| crystal | space group | system | functional | remark | result | experiment |
|---|---|---|---|---|---|---|
| PdSn$_{2}$ | #58 | - | BEEF-vdW | - | heat of formation -0.30 eV per atom | PdSn2 (I41/acd): formation enthalpy = -150 kJ/mol (at 300 K, by direct drop calorimetry) |
| LiPt2Au9 | P-3m1 | - | HISS | - | electronic DOS in a window of about ±0.4 eV centered on the Fermi energy 0.240 states/eV per atom | - |
| MgGeP$_{2}$ (magnesium germanium phosphide) | #122 | - | r²SCANh | - | theoretical smallest direct gap 2.198 eV | MgGeP2 (sphalerite, F-43m): band gap = 2.0 eV |
| TiGeSi | #43 | - | PET-OMAD-S (machine-learned potential) | - | V/N 14.6 Å³/atom | - |
| In$_{2}$Se$_{3}$ (indium(III) selenide) | #8 | - | PET-MAD-S 1.6+D3(BJ) (machine-learned potential) | - | maximum zone-centre vibrational frequency of the computational cell 215.4 cm⁻¹ | - |
| Ba$_{2}$Pt$_{2}$SnSbGe$_{4}$ | #38 | - | r2SCAN | - | heat of formation -0.69 eV per atom | - |
| Al$_{3}$B$_{2}$NAs$_{4}$ | #160 | - | PBEsol | - | V/N 16.3 Å³/atom | - |
| Cd$_{2}$SrBr$_{6}$ | #189 | - | PBEsol | - | lowest Γ-point phonon frequency excluding acoustic modes (imaginary reported as negative) -88.30 cm⁻¹ | - |
| YZnPO | R-3m | +6.75% shear strain between [1-100] and [11-20] | HSE06 | - | theoretical smallest direct gap 1.855 eV; strain energy per atom 14.54 meV per atom; τ$_{shear}$ 4.169 GPa | - |
| Cs$_{3}$AuBr$_{2}$ | #139 | - | PET-MAD-S 1.6+D3(BJ) (machine-learned potential) | without LO-TO splitting | highest optical phonon frequency at Γ 82 cm⁻¹ | - |
| AgCuAl2O4 | P-6m2 | -1.2% biaxial strain in the (0001) plane | r2SCAN | - | V/N 10.2 Å³/atom | - |
| MgAs$_{2}$ | #98 | shear strain of +3.6% between the [110] and [001] directions | mTASK | - | theoretical band-gap energy 2.02 eV | - |
| kotulskite (palladium monotelluride) | - | -1.2% uniaxial strain parallel to [1$\bar{1}$00] | PBEsol+DMFT | - | theoretical band-gap energy 0.00 eV | unstrained PdTe (P63/mmc): band gap = 0 eV (a metal, no gap) |
| In$_{5}$AlP$_{4}$As$_{2}$ | #156 | - | GFN1-xTB (tight binding) | - | elastic stiffness coefficient c$_{44}$ 16.62 GPa; ν (Hill average) 0.346; empirical-model Hv 3.297 GPa; longitudinal sound velocity v$_{l}$ (polycrystalline) 4.453 km s⁻¹; transverse sound velocity v$_{t}$ of the polycrystalline aggregate 2.158 km s⁻¹; elastic-constant Debye temperature T$_{D}$ 244.3 K | - |
| ZrMo$_{2}$SiC$_{4}$ | #156 | - | r2SCAN | - | heat of formation 0.02 eV per atom | - |
| V$_{6}$CN$_{5}$ | #38 | in the unit cell of Ta$_{6}$CN$_{5}$ | optB88-vdW | - | electronic DOS in a window of about ±0.4 eV centered on the Fermi energy 0.372 states/eV per atom | - |